With DFT-HSE06, we obtain for BaSrCa2Se8 [P422, #89] (constrained to the BaSrCa2Te8 lattice) a calculated band gap of 1.6 eV.
With DFT-PBEsol, we obtain for Ca2MoO4 [I4/mmm, #139] a V/N of 13 Å³/atom.
Calculations on Rh3CoCu6Al2 [Cm, #8] with DFT-r2SCAN yield an average distance from the Rh site to the atoms in its nearest-neighbour shell of 2.696 Å.
With DFT (LDA), we obtain for FeBr3 [R-3] (at 2 GPa) a maximum atom-resolved spin moment of 3.713 Bohr magnetons. When FeBr3 (R-3) at ambient pressure is measured, the ordered moment is 4.9 μB (single crystal, for Fe, 4.8 K, single-crystal neutron diffraction).